Calculated properties

[r2SCAN+U linear response] GdPdBi (space group F-43m), transition: Néel: mean-field T_N from linear-response exchange constants = 26 K, paramagnetic Curie temperature θp from linear-response theory = -64 K, spin-wave bandwidth (linear response) = 3 meV, spin-wave velocity (linear response) = 1.5 km s⁻¹; vs experimental value: Curie-Weiss temperature = -49.6 K (from the magnetic susceptibility, on a single crystal)